{"formula": "AgGaLa₄O", "sg": "Cmcm, No. 63", "xc": "DFT-r2SCAN", "volume [Å3/atom]": 28}
{"formula": "C₆H₂₁BN₃P", "sg": "Cc, No. 9", "xc": "r2SCAN+rVV10", "volume [Å3/atom]": 8, "observed": "volume 8.66 Å³/atom (158 K, diffraction)"}
{"formula": "AgAs₂CuRb₄", "sg": "C2/m, No. 12", "xc": "r2SCAN+rVV10", "volume [Å3/atom]": 31}
{"formula": "P₂PtS₃Y₆", "sg": "C2/m, No. 12", "xc": "DFT-r2SCAN", "volume [Å3/atom]": 22}
{"formula": "half-Heusler BiDyNi", "xc": "DFT-r2SCAN", "volume [Å3/atom]": 22}
{"formula": "Na3Fe(AsO4)(BO3)", "sg": "P21/m", "xc": "r2SCAN+U", "volume [Å3/atom]": 12}
{"formula": "K₂S₃Tl₂", "sg": "C2/m, No. 12", "xc": "r2SCAN+rVV10", "volume [Å3/atom]": 32}
{"formula": "BaAgAl6", "sg": "P4/mmm", "xc": "DFT-r2SCAN", "volume [Å3/atom]": 22}
{"formula": "RbLa2C6O6N6Cl", "sg": "P63/m", "xc": "DFT-r2SCAN", "volume [Å3/atom]": 13}
{"formula": "Br₆MnTl₄", "sg": "P4/mnc, No. 128", "xc": "r2SCAN+U+rVV10", "volume [Å3/atom]": 31}
{"formula": "C₁₆H₁₇IO₃", "sg": "P1̄, No. 2", "xc": "r2SCAN+rVV10", "volume [Å3/atom]": 10}
{"formula": "Ca6Si2NF", "sg": "Fm-3m", "xc": "DFT-r2SCAN", "volume [Å3/atom]": 22}
{"formula": "C₁₂H₉Br₃N₂Zn", "sg": "P1̄, No. 2", "xc": "r2SCAN+rVV10", "volume [Å3/atom]": 13}
{"formula": "AuBaPdSr", "sg": "F4̄3m, No. 216", "xc": "DFT-r2SCAN", "volume [Å3/atom]": 29}
{"formula": "CsSe₃SnTl", "sg": "C2/m, No. 12", "xc": "r2SCAN+rVV10", "volume [Å3/atom]": 35}
{"formula": "F₆LiPuRb₂", "sg": "Fm3̄m, No. 225", "xc": "r2SCAN+U", "volume [Å3/atom]": 16}